tungsten sulfide (WS2) (space group P6_3/mmc), ultrathin sheet, 1 monolayer | LDA | IP: 5.9 eV; vs experimental value: WS2 (R3m): ionisation energy = 5.74 eV (film, 1 layer)